Simulation summary

Q: What does DFT-r2SCAN give for SrCaHgP2 in Cmc21?
A: The theoretical largest energy gap near the Fermi level is 0.844 eV and the theoretical E_gap (HOMO-LUMO) is 0.844 eV.

Task: estimate the DFT-HSE06 result for the neutral Si vacancy (VSi) in K3SiTe3 in C2/m (supercell of 28 atoms).
Answer: theoretical largest energy gap near the Fermi level 1.463 eV and theoretical E_gap (HOMO-LUMO) 1.463 eV

In the lab, TaNO (C2/m) shows a band gap of 2.03 eV (powder, optical).
Task: estimate the DFT-HSE06 result for gamma-TaNO.
Answer: theoretical largest energy gap near the Fermi level 3.425 eV and theoretical E_gap (HOMO-LUMO) 3.425 eV

Q: What does DFT-HSE06 give for the neutral O vacancy (VO) (5-fold site) in Ca6GeO8 in Fm-3m (supercell of 30 atoms)?
A: The theoretical largest energy gap near the Fermi level is 3.057 eV and the theoretical E_gap (HOMO-LUMO) is 3.057 eV.